Simulation summary

When PbPt2YP (P4/nmm) is calculated with DFT-PBEsol, the density of states within about 0.2 eV of the Fermi energy is 0.421 states/eV per atom.
We ran PET-OMat-S (machine-learned potential) on SnSiC2 (P6_3mc) and found that its compression modulus is 157 GPa.
We ran LAK on beta1-ZnNi (P4/mmm) and found that its V/N is 12.2 Å^3/atom. Experimentally, it has a volume of 12.19 Å³/atom (diffraction).
When TaPt6GeSi (P-6) is calculated with DFT (r2SCAN), the density of states within about 0.2 eV of the Fermi energy is 0.300 states/eV per atom.
When InScN2 (R-3m) (under biaxial strain of +2% in the (0001) plane, other dimensions fixed) is calculated with hybrid DFT (HSE06), the calculated VBM–CBM gap is 2.25 eV.
We ran DFT-PBE on SnTiBa2O6 (Pmm2) (-1.6% strain applied along the [001] axis) (remark: doubtful) and found that its orientationally averaged effective hole mass (harmonic average) is 1.135 m_e.
When SrBa3Te4 (Pm-3m) (+1% strain applied along the [110] axis) is calculated with DFT (LDA), the conduction-band effective mass is 0.29 m_e.
We ran DFT-PBEsol on SnCdSi2O7 (C2) and found that its lattice parameter a is 6.775 angstrom, its b lattice parameter is 8.539 angstrom, its unit-cell parameter c is 4.680 angstrom, its density is 5.014 g/cm³, its average nearest-neighbor distance ⟨dNN⟩ is 1.723 angstrom and its conventional unit-cell parameter β is 102.4 degrees.
When Ru2Co3Ni3 (P-4m2) is calculated with MS2, the density of states within about 0.2 eV of the Fermi energy is 0.819 states/eV per atom, the spin polarization near the Fermi level is -0.46 % and the highest spin moment of any atom is 1.805 μB.
When Al7P2As5 (R3m) ((0001) plane strained biaxially by -1%) is calculated with DFT (LDA), the orientationally averaged effective hole mass (harmonic average) is 0.267 m_e.
When HgSiO3 (R32) is calculated with SevenNet-l3i5 (machine-learned potential), the lowest ω_opt(Γ) (< 0 if imaginary) is -89.08 1/cm.
When PbCl2 (Fm-3m) is calculated with DFT (r2SCAN), the G_VRH is 12.77 GPa, the Hill-averaged Young's modulus is 34.84 GPa, the elastic stiffness c11 is 75.40 GPa, the elastic stiffness c12 is 26.27 GPa and the elastic stiffness c44 is 7.98 GPa. In the lab, PbCl2 (orthorhombic, Pnma) shows a shear modulus of 10.24 GPa (298 K, Hill average of single-crystal constants, Brillouin scattering elastic constants).
We ran PBE+D3(BJ) on wurtzite ZnTe ((0001) plane strained biaxially by -0.5%) and found that its calculated lowest direct bandgap is 1.332 eV. Experimentally, ZnTe (P63mc) has a band gap of 2.3 eV (nanostructure, micro-photoluminescence of single nanowires at room temperature).
We ran DFT-PBEsol on 4H-MnBaO3 ((11-20) plane strained biaxially by -3%) (remark: not the ground state; doubtful) and found that its strain energy Es is 22.25 meV/atom.
When TiCoF6 (Fm-3m) ((001) plane strained biaxially by -1.5%) is calculated with hybrid DFT (HSE06) (remark: not the ground state), the highest spin moment of any atom is 2.623 μB.
We ran DFT-PBEsol on SnCuSi2O6 (C2/c) and found that its magnetization M is 0.10 μB per atom.